According to HSE06, Ga2Si2O7 (space group P21/c, #14) has a calculated smallest valence-to-conduction band separation at the same k-point of 5.84 eV.
According to r2SCAN, Ni7GeAs2 (space group I4/mmm, #139) (remark: with most of the surface rearranged) has an elongation ratio of the Wulff shape of 1, a flatness of the equilibrium crystal habit of 1.1, an area fraction of the dominant facet family in the Wulff shape of 41 %, a weighted surface energy of the Wulff shape of 1.385 J m⁻², a formation energy ΔEf for a 5 nm crystallite of -0.092 eV atom⁻¹ and an equilibrium crystal shape (ECS) sphericity Ψ of 0.96.
At the r²SCAN+rVV10 level, the neutral Te vacancy in Cu2MgGeTe4 (space group I-42m, #121) (Te-rich) shows an E_f of 2.1 eV.
According to HSE06, BaCaTi2O6 (space group Pmm2) has a calculated smallest valence-to-conduction band separation at the same k-point of 3.97 eV.
At the r2SCAN level, wurtzite-derived Zn3WN4 shows an ε∞ (r2SCAN) of 6.26.
At the HSE06 level, K2ZnSe2 (space group Ibam, #72) shows a calculated smallest valence-to-conduction band separation at the same k-point of 3.30 eV. In experiments on K2ZnSe2 (Ibam), the band gap is 3.4 eV (powder, diffuse reflectance).
At the r²SCAN+rVV10 level, Ba5Au2O8 (space group I4/mmm, #139) shows a magnetic moment per atom of 0.0 Bohr magnetons per atom.
According to RPBE, a (10-10) slab of CaNd5In3 (space group P-62m, #189) has a ΔE_H (RPBE) of -0.96 eV.
At the r²SCAN+D4 level, the (101) surface of La2ZnO4 (space group Pnma) shows a surface energy per unit area of 0.8 J m⁻².
According to r2SCAN, a (2 2 1) slab of BaHg (space group Pm-3m, #221) has a surface energy per unit area of 0.5 J m⁻².
According to r2SCAN, NaCl-type HfB has a magnetic moment per atom of 0.0 Bohr magnetons per atom.
At the r2SCAN level, Cu2ZnO4 (space group I41/amd, #141) shows a ρ_calc of 5.57 g/cm^3, a decomposition energy ΔEd (compound minus competing phases) of 41 meV atom⁻¹ and a cohesive energy (E_coh) of 3.81 eV atom⁻¹.
At the r2SCAN level, δ-MoN (space group P63mc, #186) shows a formation enthalpy of -0.5 eV atom⁻¹. In experiments on MoN (phase not stated), the formation enthalpy is -70 kJ/mol, or -0.363 eV/atom.
According to RPBE, a (0 0 1) slab of YCu9Sn2 (space group P4/mbm, #127) has a ΔE_O (RPBE) of -0.14 eV, a CO adsorption energy using the revised PBE functional of Hammer, Hansen and Nørskov of -0.90 eV and an E_ads(O) − E_ads(CO) (RPBE) of 0.76 eV.
At the HSE06 level, Sr6N3Cl2F (space group P-3m1, #164) shows a magnetic moment per atom of 0.0 Bohr magnetons per atom.
According to r2SCAN, La5Sb3 (space group P63/mcm, #193) (remark: the magnetic order is undecided) has a magnetic moment per atom of 0.2 Bohr magnetons per atom.
According to r²SCAN+rVV10, CoGe3S8F48 (space group C2/m, #12) has a shear elastic modulus of 6 GPa and an elastic modulus of 16 GPa.
At the r²SCAN+rVV10 level, Zr2TiO6 (space group P42/mnm, #136) shows a formation enthalpy of -3.6 eV atom⁻¹.
According to HSE06+D3, RbNbSBr4 (space group C2, #5) has a magnetic moment per atom of 0.0 Bohr magnetons per atom.
At the r2SCAN level, NdMg4Ga2 (space group Cmmm, #65) shows a volume of 22 Å³/atom.
At the RPBE level, FeCo4 (space group I4/m, #87) (compare: elements) shows a V_RPBE of 11.59 Å³/atom, an E_form (GGA-RPBE) of 0.006 eV atom⁻¹ and a maximum atomic moment m_max at the RPBE level of 2.78 Bohr magnetons.
According to r²SCAN+rVV10, Hg3Zn2TeS4 (space group Imm2) has a formation enthalpy of -0.4 eV atom⁻¹.
At the HSE06+D3 level, GeAsTe3 (space group P21/m) shows a ρ_calc of 6.65 g/cm^3 and a decomposition energy ΔEd (compound minus competing phases) of 53 meV atom⁻¹.
At the r2SCAN level, P at infinite dilution in Hf4NbC5 (space group R-3m, #166) shows an E_sol(P_C) of 0.50 eV, a C-site substitutional solution enthalpy of P at solute saturation of 1.71 eV and a relaxation volume of P on the C site of 10.1 Å^3.